HSEsol predicts that a (010) film of PbTe (about 8 Å thick) has a computed smallest direct gap of 0.934 eV.
PBEsol gives fcc Cd(111) (22.7 Å film) (remark: doubtful: the k-mesh, or the interpolation on it, may be too coarse) a density of states within about 0.2 eV of the Fermi level of 0.304 states/eV per atom.
LDA (VWN) predicts that Li3Al2GaO6 (space group C2/m) has a hole mass (harmonic mean over directions) of 1.357 m_e.
PET-OMat-S (machine-learned potential) predicts that Nb2TaCN2 (space group No. 44) has a lowest optical phonon at the zone centre (negative if imaginary) of 112.2 cm⁻¹.
PBEsol gives Pb substituting for Ga (6-fold site) in InGaSb2 (space group Cm) (1 in 8) a density of states within about 0.4 eV of the Fermi level of 0.401 states/eV per atom.
LDA gives the (100) surface of TiO2-II (space group Pbcn) (4.6 Å film) an ionization energy of 8.06 eV. Experimentally, TiO2 (phase not stated) has an ionisation energy of 7.3 eV.
PET-OMat-S (machine-learned potential) gives Ni3Ru(100) (space group No. 59) (4.1 Å film) a surface energy of 2.02 J/m2.
r2SCAN gives the (100) surface of WVO4 (space group Cmmm) (13.2 Å film) (remark: not the ground state) a density of states within about 0.2 eV of the Fermi level of 0.303 states/eV per atom, a spin polarisation near the Fermi level of 62.70 % and a largest spin moment on one atom of 1.369 μB.
LDA gives a 2D slab of 3R-MoTe2 (space group No. 160) (1 layer) an electron affinity of 3.97 eV. Measurements on MoTe2 (P63/mmc) find an electron affinity of 4.14 eV (film, 5.6 nm, UPS valence edge combined with the Tauc gap).
PBEsol predicts that orthorhombic ScLaO3(001) (space group No. 62) (8.5 Å film) has a computed smallest direct gap of 3.618 eV. Experiment gives bulk ScLaO3 (Pnma) a band gap of 6.0 eV (onset of optical conductivity).
PBE predicts that SnCa4Sr2GeO2 (space group No. 65) (remark: doubtful: it includes the strain energy of another functional's geometry) has a formation energy of -1.50 eV/atom.
RPBE gives ScYCaTe2Se2 (space group No. 10) a formation energy of -1.60 eV/atom.